Simulation summary

Crystal & Symmetry & Case & Theory & Result & expt. \\
\hline
Cd₃SSeTe & No. 44 & +2% biaxial strain parallel to (001) & PBE & cell length a 4.519 Å; b 4.521 Å; c 18.11 Å; crystal density 5.168 g/cm3; average nearest-neighbor distance ⟨d$_{NN}$⟩ 2.685 Å; d$_{min}$(Te–first shell) 2.835 Å & - \\
rhombohedral Hg$_{2}$NBr & #160 & - & PET-OMat-S+D3(BJ) (machine-learned potential) & cell volume per atom 24 Å^3/atom & - \\
tetragonal SnPbS$_{2}$ & #129 & at the lattice parameters of SnPbSe$_{2}$ & r²SCAN & calculated VBM–CBM gap 1.1 eV & unstrained SnPbS2 (Pnma): optical gap = 1.05 eV \\
hexagonal LuOs$_{3}$B$_{2}$ & #191 & (10$\bar{1}$0)-plane biaxial strain: -1.6% & PBEsol & cell volume per atom 13 Å^3/atom & unstrained LuOs3B2 (P6/mmm): volume = 13.16 Å³/atom (diffraction) \\